According to PBEsol, SnSiO4 (100) [P-421m] (4.5 Å slab) (remark: doubtful: it includes the strain energy of another functional's geometry) has a surface energy of 0.84 J/m^2. According to PBEsol, a sheet of Ge2SSe [Pmc21] (1 layer) has a direction-averaged hole mass m_h (harmonic mean) of 0.290 m0. At the HSE06 level, a sheet of AuBr [P42/ncm] (2 layers) shows a calculated E_gap of 2.67 eV. According to PBE+D3(BJ), Cl substituting for S (site 2 of 3) in Hf2ZrS6 [P-3m1] (1 in 24) has a calculated widest band gap in the vicinity of the Fermi level of 0.683 eV and a calculated HOMO-LUMO gap of 0.000 eV. According to HSE06@PBE, a thin film exposing the (11-20) face of CdS (film thickness ~8 Å) has a calculated minimum direct band gap of 2.687 eV. According to PBE, the (111) surface of Ta [Im-3m] (6.7 Å film) has an average distance from each atom to its closest neighbor of 2.702 angstrom, a slab thickness between the outermost nuclei of 5.101 angstrom and a minimum atomic pair distance r_min of 2.550 angstrom. According to PBE, Sr2HfZrS5O [Cm] has a direction-averaged hole mass m_h (harmonic mean) of 0.388 m0. According to PET-OMat-S (machine-learned potential), AgGa4 [Ccce] has a highest zone-center phonon frequency of the computed cell of 170.8 cm^-1. At the PBE level, In6AlGaTe7S [Cm] (remark: doubtful) shows a formation energy referenced to the Amm2 phases of In6Ga2Te7S and In6Al2Te7S of 0.383 meV per atom. According to PBEsol, CsI3 (010) [Pnma] (10.2 Å slab) has a conduction band minimum below the vacuum level of 3.81 eV. As measured, Fe (Im-3m) has a volume of 11.77 Å³/atom (300 K, diffraction). At the MEAM (force field) level, hcp Fe [P63/mmc] shows a volume per atom of 11.8 Å³ per atom. According to WC, neutral B at an interstitial site (B_i) in AgSnSe2 [R-3m] (supercell of 28 atoms) has a DOS near E_F (about ±0.4 eV) of 0.257 states/eV per atom. According to PBE0@PBE, Li2SnN2 (10-11) [P-3m1] (10.1 Å slab) has an ionisation energy of 4.90 eV. According to PET-OMat-S (machine-learned potential), SiSn (100) [Pmm2] (H-passivated thin film, t = 14.9 Å) has a surface formation energy with respect to the bulk and H2 molecules of 0.128 J/m^2. According to r2SCAN+D3(BJ), a two-dimensional structure of MoSSe [Cm] (1-layer slab) has an energy of cleavage of 0.44 J/m^2. According to PBE, ScNbCo2Sb2 (11-20) [R3m] (6.3 Å slab) has a WF of 4.03 eV. In experiments on Pd (fcc, Fm-3m), the mean surface energy is 2.1 J/m². According to WC, fcc Pd (111) (4.5 Å slab) (remark: doubtful: it includes the strain energy of another functional's geometry) has a surface energy of 1.69 J/m^2. According to MACE-MPA-0+D3(BJ) (machine-learned potential), a neutral vacancy on the P sublattice (V_P) (next to 1 Al and 3 In) in CuPt-type InAlP2 (28-atom cell, chemical potentials of the pure elements) has an E_form of 1.77 eV. According to PBE, a neutral vacancy on the Hf sublattice (V_Hf) in Hf2Si [I4/mcm] (24-atom supercell, Si-rich conditions) (remark: doubtful: it includes the strain energy of another functional's geometry) has an E_form of 3.09 eV. At the MACE-MPA-0 (machine-learned potential) level, Ni incorporated on the Cu sublattice (Ni_Cu) in WMoCuAl5 [P4/mmm] (1/4 substitution) shows a substitutional energy of 0.10 eV. At the WC level, Pb substituting for Li in KLiTe [P4/nmm] (under +1.5% of biaxial strain in the (001) plane, 1 in 8) (remark: doubtful: it includes the strain energy of another functional's geometry) shows a substitutional energy of 3.14 eV. At the PBE level, AgGaO2 (11-20) [P3m1] (9.6 Å slab) (remark: doubtful: the cells may differ in a second way, such as a distortion that only some of them made, so their differences needn't come from the stated change) shows an average distance from each atom to its closest neighbor of 1.958 angstrom, a slab thickness between the outermost nuclei of 9.128 angstrom and a minimum atomic pair distance r_min of 1.787 angstrom. According to HSE06@PBE, Rb2CaH4 [I4/mmm] has a calculated minimum direct band gap of 4.467 eV. According to HSE03, neutral Bi on the Sb site (Bi_Sb) in a sheet of SnBiSbTe4 (supercell of 28 atoms) has a calculated widest band gap in the vicinity of the Fermi level of 0.824 eV and a calculated HOMO-LUMO gap of 0.824 eV. At the vdW-DF level, RuNiGeSi (100) [P21] (9.4 Å slab) shows a calculated E_gap of 0.00 eV. At the r2SCAN+rVV10 level, Heusler MnCo2Sb [Fm-3m] shows a magnetic moment of 1.50 μB/atom. According to GW (G₀W₀@PBE), AlGaN2 [P4/mmm] has a calculated E_gap of 2.39 eV. According to LDA, HfTi2Ta2NbN6 [Pmm2] has a DOS near E_F (about ±0.4 eV) of 0.419 states/eV per atom. According to PBEsol, Ga10AlSbP12 [P1] has an average distance from Sb to its 4 nearest neighbors of 2.650 angstrom. At the PBE+D3 level, the (11-20) surface of Cd2SeTe [R3m] (4.5 Å film) shows a calculated minimum direct band gap of 2.045 eV. At the MACE-MPA-0 (machine-learned potential) level, GeSi5C5Sn [P3m1] shows a stiffness matrix element C44 of 68.78 GPa. According to PBE, a neutral Ni vacancy in NiSbTe4 [P2/m] (24-atom cell) has a DOS near E_F (about ±0.4 eV) of 0.608 states/eV per atom.